Calculated properties

Calculations on CaAl2Si2-type BaCd2As2 (start: r²SCAN) with GW (G0W0 from r²SCAN) yield a calculated E_g of 1.01 eV. In the lab, it shows a band gap of 0.73 eV (powder, photoluminescence).

Calculations on CsCH3 (P6_3mc) with HSE06 yield a calculated E_g of 2.98 eV.